DFT results

HSE06 hybrid DFT gives the cesium chloride CsCl (P6$_3$/mmc) (remark: without LO-TO splitting) a highest optical phonon frequency at Γ of 135 1/cm. When CsCl (Pm-3m) is measured, the highest zone-centre phonon is 101 cm⁻¹ (film, far-infrared transmission).

rVV10 gives SOI$_2$ (P2$_1$/m) (remark: without LO-TO splitting) a highest optical phonon frequency at Γ of 1108 1/cm.

PET-MAD-S 1.6 (machine-learned potential) predicts that AlGaNP (P1) (+0.75% uniaxial strain along [100]) (remark: without LO-TO splitting) has a highest optical phonon frequency at Γ of 683 1/cm.

r2SCAN meta-GGA predicts that Cd3Mg2SeTe4 (I-4m2) (remark: without LO-TO splitting) has a highest optical phonon frequency at Γ of 273 1/cm.

PBEsol+D3(BJ) predicts that Ag$_3$SO$_4$F (P$\bar{4}$3m) (remark: without LO-TO splitting) has a highest optical phonon frequency at Γ of 1010 1/cm.

r2SCAN meta-GGA predicts that ordered GaP$_{0.4}$As$_{0.4}$Sb$_{0.2}$ (R3m) (+1% biaxial strain in the (10-10) plane) (remark: without LO-TO splitting) has a highest optical phonon frequency at Γ of 360 1/cm.

HSE06 hybrid DFT predicts that Nb3CrC4 (Pm-3m) (remark: without LO-TO splitting) has a highest optical phonon frequency at Γ of 631 1/cm.

PET-OMAD-S (machine-learned potential) predicts that intermetallic VMo (Pm$\bar{3}$m) (remark: without LO-TO splitting) has a highest optical phonon frequency at Γ of 301 1/cm.

DFT (PBEsol) predicts that ordered Sc$_{0.8}$Ga$_{0.2}$N (I4/m) (remark: without LO-TO splitting) has a highest optical phonon frequency at Γ of 570 1/cm.

SevenNet-l3i5 (machine-learned potential) predicts that the barium yttrium sulfide BaY$_2$S$_3$ (P$\bar{3}$m1) (remark: without LO-TO splitting) has a highest optical phonon frequency at Γ of 269 1/cm.

DFT (PBEsol) gives GeSe$_2$ (I$\bar{4}$2d) (-1.5% biaxial strain in the (110) plane) (remark: without LO-TO splitting) a highest optical phonon frequency at Γ of 293 1/cm.

MACE-MPA-0 (machine-learned potential) gives ordered GeS$_{0.5}$Se$_{0.25}$Te$_{0.25}$ (Cm) (at 1.5 GPa) (remark: without LO-TO splitting) a highest optical phonon frequency at Γ of 240 1/cm.

GFN1-xTB (tight binding) gives Ga$_4$Al$_2$As$_5$Sb (P3m1) (remark: without LO-TO splitting) a highest optical phonon frequency at Γ of 377 1/cm.

MACE-MPA-0 (machine-learned potential) predicts that intermetallic Ti$_5$Rh$_4$Al (P4/mmm) (remark: without LO-TO splitting) has a highest optical phonon frequency at Γ of 321 1/cm.

DFT (PBEsol) gives intermetallic LaYPt$_2$ (Amm2) (+0.8% biaxial strain in the (001) plane) (remark: without LO-TO splitting) a highest optical phonon frequency at Γ of 155 1/cm.

CHGNet 0.3.0 (machine-learned potential) predicts that ilmenite-type LiNbO3 (R-3) (-2% biaxial strain in the (11-20) plane) (remark: without LO-TO splitting) has a highest optical phonon frequency at Γ of 705 1/cm. Measurements on unstrained LiNbO3 (R-3) find a highest zone-centre phonon of 738 cm⁻¹ (powder, Raman scattering).

DFT (PBEsol) predicts that KNa$_2$TlBrCl$_3$ (Pm) (+1.5% biaxial strain in the (001) plane) (remark: without LO-TO splitting) has a highest optical phonon frequency at Γ of 166 1/cm.

DFT (PBEsol) gives intermetallic NiCuIn$_4$ (P4/mmm) (on the lattice of NiAgIn4) (remark: without LO-TO splitting) a highest optical phonon frequency at Γ of 167 1/cm.

HSE06 hybrid DFT predicts that ordered In$_{0.5}$Al$_{0.5}$P$_{0.5}$Sb$_{0.5}$ (Pmm2) (on the lattice of InGaPSb) (remark: without LO-TO splitting) has a highest optical phonon frequency at Γ of 387 1/cm.

DFT (PBEsol) gives BaSiP$_2$O$_8$ (C2/m) (remark: without LO-TO splitting) a highest optical phonon frequency at Γ of 1187 1/cm.

r2SCAN meta-GGA predicts that the scandium sulfide Sc$_2$S$_3$ (R$\bar{3}$) (remark: without LO-TO splitting) has a highest optical phonon frequency at Γ of 353 1/cm.

MEAM (force field) gives Fe2Co (I4/mmm) (at 4 GPa) (remark: without LO-TO splitting) a highest optical phonon frequency at Γ of 298 1/cm.

r2SCAN meta-GGA gives the lead tin zinc selenide Pb$_2$SnZnSe$_4$ (Pm) (remark: without LO-TO splitting) a highest optical phonon frequency at Γ of 208 1/cm.

SevenNet-0 (machine-learned potential) predicts that intermetallic BaNi (P6$_3$/mmc) (remark: without LO-TO splitting) has a highest optical phonon frequency at Γ of 107 1/cm.